Simulation summary

AgSiF6 in P-1 was studied in DFT-LDA (remark: doubtful: it relaxed to a cell whose proportions differ from the given one's by over 8%), where its ΔHf equals -2.6 eV per atom. Within PET-OMAD-S (machine-learned potential), ordered ZnSe0.5Te0.5 in P-4m2 is found to have a GH of 25.34 GPa, a modulus of elasticity (Hill average) of 65.92 GPa, an elastic stiffness coefficient c11 of 98.26 GPa, an elastic stiffness coefficient c12 of 24.35 GPa, an elastic stiffness coefficient c13 of 43.66 GPa and an elastic stiffness coefficient c33 of 76.49 GPa. ReO3-type aluminum fluoride (biaxial ε∥ = -1%, (001) plane) was studied in DFT (PBEsol) (remark: doubtful), where its hole effective mass mh* harmonically averaged over directions equals 2.222 m_0. Within PET-OMat-S (machine-learned potential), ordered Ge0.25Si0.75 in P21/m is found to have a volume of 21 Å3/atom. Within DFT (PBEsol), CoRu in Pm-3m is found to have a ΔHf of 0.4 eV per atom. Within PBE+D3(BJ), SnZrTe4 in P3m1 (biaxial ε∥ = -1.6%, (0001) plane) is found to have a volume of 30 Å3/atom. alpha-vanadium pentoxide in Pmmn (0.5 GPa) was studied in HSE03, where its computed lowest direct bandgap equals 3.298 eV. In the lab, V2O5 (Pmmn) at ambient pressure shows a smallest direct gap of 2.3 eV (powder, diffuse reflectance). Li2FeCl4 (lithium iron(II) chloride) in Cmmm was studied in PET-OMat-S (machine-learned potential), where its GH equals 12.89 GPa and its modulus of elasticity (Hill average) equals 32.67 GPa. Within rev-vdW-DF2, WO2Cl2 (tungsten dichloride dioxide) in Pmc21 is found to have a maximum distance from W to its first-shell neighbors of 1.799 angstrom. Within DFT (r2SCAN), ordered SnS0.5Se0.5 in Amm2 (remark: doubtful: it includes the strain energy of another functional's geometry) is found to have a ΔHf of -0.4 eV per atom. Within PBE0, InBN2 in P3m1 is found to have a computed lowest direct bandgap of 2.575 eV. WMoSe4 in P-6m2 (+2% biaxial strain in the (0001) plane) was studied in r2SCAN+D3(BJ), where its length of lattice vector a equals 3.368 angstrom, its c-axis lattice parameter equals 12.92 angstrom, its theoretical density equals 7.789 g/cm^3, its mean NN distance equals 2.543 angstrom, its shortest W–neighbor distance in the first coordination shell equals 2.545 angstrom and its maximum distance from W to its first-shell neighbors equals 2.545 angstrom.